formula, space group, functional, volume [Å³/atom], measured
Ba4Au3Ge20, "Pm-3n, No. 223", vdW-DF3-opt2, 24, volume = 23.32 Å³/atom (diffraction)